Calculated properties

| Crystal | Symmetry | System | Method | Result | measured |
|---|---|---|---|---|---|
| Ta2Se | No. 129 | +1.6% uniaxial strain along [100] | optB88-vdW | volume 19.5 Å³ per atom | unstrained Ta2Se (P4/nmm): volume = 18.67 Å³/atom (diffraction) |
| Hf2Ni2AlSb | No. 122 | - | PBEsol | energy of formation -0.67 eV per atom | - |